Computed values

L12 CrPt3 [Pm-3m] by AM05 -> electronic DOS in a window of about ±0.4 eV centered on the Fermi energy 1.144 states/eV per atom, spin polarization around the Fermi energy 58.59 %, maximum local spin moment 2.665 μ_B [experiment: ordered moment = 2.88 μB (for Cr, polarized neutron diffraction)]
cuprite (copper(I) oxide), applied [110]–[001] shear of +3% by LDA -> lowest zone-center optical phonon frequency (negative if imaginary) 45.62 cm^-1
Sc2InGa3N6 [Pm] by SevenNet-l3i5 (machine-learned potential) -> ΔEf -0.59 eV/atom
GeSi5C2 [Pmm2], +3.6% uniaxial strain along [100] by PBEsol (remark: doubtful: it relaxed to a cell whose proportions differ from the given one's by over 8%) -> electronic DOS in a window of about ±0.2 eV centered on the Fermi energy 0.136 states/eV per atom, strain energy per atom 6.199 meV/atom, uniaxial tensile stress (negative in compression) 4.656 GPa